tetragonal C2 Hf2 N1 Nb1 (space group I4mm, No. 107), on the lattice of Hf2ZrC2N / DFT (PBEsol) / average nearest-neighbor distance ⟨dNN⟩: 2.270 Å / mean bond length between the Nb site and its 6 nearest neighbours: 2.296 Å
cubic CsO4Cl (space group F-43m) / DFT (LDA) / volume per atom: 18 Å3/atom [experiment: volume 21.01 Å³/atom (diffraction)]
trigonal Hf1 Se1 Te1 (space group P3m1, No. 156) / r2SCAN+rVV10 (remark: without LO-TO splitting) / highest Γ-point phonon frequency: 204 1/cm
trigonal F1 Ru1 Te1 (space group P3m1, No. 156) / DFT (PBEsol) (remark: doubtful: the run may have ended in a false, metastable or unconverged electronic or spin state) / electronic density of states near the Fermi level (within about 0.2 eV): 1.360 states/eV per atom / ⟨vF⟩: 1.426 10⁵ m/s / max. atomic spin moment ms: 0.000 μB
hexagonal Cu1 Ni1 Si1 Sr1 (space group P6₃mc, No. 186) / PET-OMat-S (machine-learned potential) / G_VRH: 30.98 GPa / Hill-averaged Young's modulus: 81.03 GPa / C11: 165.2 GPa / C12: 61.85 GPa / C13: 30.49 GPa / C33: 92.86 GPa
MoTiCN (space group R3m), at 7.5 GPa / DFT (r2SCAN) / volume per atom: 10 Å3/atom
Zr2VFe3 (space group R-3m), at 4 GPa / DFT (LDA) (remark: doubtful: the result may owe much to the strain of another method's geometry) / electronic density of states near the Fermi level (within about 0.2 eV): 1.140 states/eV per atom / DOS spin polarization near EF: -11.85 % / max. atomic spin moment ms: 1.247 μB
orthorhombic Ir1 O3 Sr2 (space group Immm, No. 71) / DFT (PBEsol) / volume per atom: 15 Å3/atom
orthorhombic P1 Sc2 Sn1 (space group Cmcm, No. 63) / DFT (PBEsol) (remark: without LO-TO splitting) / highest Γ-point phonon frequency: 373 1/cm
ZrTaN (space group P4/nmm) / DFT (r2SCAN) / lattice parameter a: 3.340 Å / lattice parameter c: 7.782 Å / volumetric mass density: 10.95 g/cm³ / average nearest-neighbor distance ⟨dNN⟩: 2.146 Å / mean bond length at the Zr site for 5-fold coordination: 2.333 Å
monoclinic Nb1 Se4 Y1 (space group C2/c, No. 15), +2% biaxial strain in the (010) plane, other dimensions held / hybrid DFT (HSE06) / calculated minimum vertical band gap: 0.770 eV / strain energy Es: 9.863 meV/atom / average of the two in-plane principal stresses (tension taken as positive): 3.063 GPa
monoclinic Au2 Cs2 K1 P2 Rb1 (space group Pm, No. 6), at 8 GPa / HISS+SOC / lowest q = 0 optical phonon frequency ν_opt (minus sign if imaginary): 55.52 1/cm
tetragonal Mo1 Nb7 (space group I4/mmm, No. 139) / HSEsol / electronic density of states near the Fermi level (within about 0.2 eV): 1.019 states/eV per atom
rhombohedral As2 Be1 Cs1 K2 Rb1 (space group R3m, No. 160) / hybrid DFT (HSE06) / highest Gamma-point phonon wavenumber of the calculated cell: 785.1 1/cm / Cs₂K₂BeAs₂–Rb₂K₂BeAs₂ mixing energy (R3̄m endmembers as reference): 3.337 meV/atom
cubic perovskite SrSiO₃, at 15 GPa / HSE06+BSE / index of refraction n at a wavelength of 589 nm accounting for electron-hole attraction: 1.981 [experiment: SrSiO3 (monoclinic) at ambient pressure: refractive index 1.637 (at 589 nm, larger of two listed indices)]
tetragonal Au2 Cd1 Nb1 (space group P4/mmm, No. 123) / hybrid DFT (HSE06) / bulk modulus B: 135 GPa
elpasolite Cs₂KAlF₆ (space group Fm3̄m, No. 225) / DFT (r2SCAN) / VRH Poisson's ratio: 0.285 / polycrystalline longitudinal sound velocity: 4.120 km/s / aggregate shear-wave velocity VS: 2.260 km/s / θD from elastic constants: 289.5 K
cubic Co2 In1 Mg1 (space group Fm3̄m, No. 225) / DFT (r2SCAN) / lowest q = 0 optical phonon frequency ν_opt (minus sign if imaginary): 191.3 1/cm
monoclinic Ba1 O8 P2 Si1 (space group C2/m, No. 12), -1% uniaxial strain along [010] / DFT (PBEsol) / lowest q = 0 optical phonon frequency ν_opt (minus sign if imaginary): 84.32 1/cm / direction-averaged optical dielectric constant: 2.901 / static refractive index n(0) averaged over directions: 1.703
rhombohedral Cr3 Fe1 Mo2 (space group R3̄m, No. 166), at 4 GPa / DFT (LDA) / electronic density of states near the Fermi level (within about 0.2 eV): 1.392 states/eV per atom
tetragonal Au2 O4 Si1 Zn1 (space group I4̄, No. 82), on the lattice of Ag2ZnSiO4 / MGGAC / electronic density of states near the Fermi level (within about 0.2 eV): 0.374 states/eV per atom
rhombohedral Ir1 Nd6 O12 (space group R3̄, No. 148) / SevenNet-0 (machine-learned potential) / G_VRH: 45.96 GPa / Hill-averaged Young's modulus: 121.8 GPa / C11: 181.7 GPa / C12: 94.90 GPa / C13: 79.33 GPa / C33: 172.3 GPa
MgHgTe2 (space group Amm2) / DFT (PBEsol) / formation energy from the elements: -0.4 eV/atom
tetragonal Ga2 Hf1 Mg1 (space group P4/mmm, No. 123) / DFT (r2SCAN) / θD from elastic constants: 353.2 K
Ba2BN2Br (space group R-3m) / PET-OMAD-S (machine-learned potential) / formation energy from the elements: -1.4 eV/atom
rhombohedral O1 Zr3 (space group R3̄c, No. 167) / DFT (PBEsol) / electronic density of states near the Fermi level (within about 0.4 eV): 0.608 states/eV per atom
HfS (space group P63/mmc) / DFT (PBEsol) / phonon-limited resistivity along the c axis at 300 K: 23.96 μΩ·cm / electronic MFP λe (T = 300 K): 9.866 nm
trigonal Pb2 Se1 Te1 (space group P3̄m1, No. 164) / GW (G₀W₀@r2SCAN) / calculated minimum vertical band gap: 1.373 eV [experiment: PbSe0.5Te0.5 (alloy, Fm-3m): band gap 0.3 eV (300 K, optical gap)]
rhombohedral Hg1 Mg2 Te5 Zn2 (space group R3m, No. 160), +4.5% shear strain between [0001] and [11-20] / r2SCAN+D4 / calculated minimum vertical band gap: 1.065 eV
rhombohedral Ba1 Ca2 O6 Se1 (space group R3̄, No. 148) / PBE0 / θD from elastic constants: 444.5 K
tetragonal Ce1 Cu1 O1 Te1 (space group P4/nmm, No. 129) / DFT (r2SCAN) / net magnetization: 0.2 μ_B/atom
trigonal As1 Ba1 O6 V1 (space group P312, No. 149) / MS1 / electron effective mass: 1.02 m0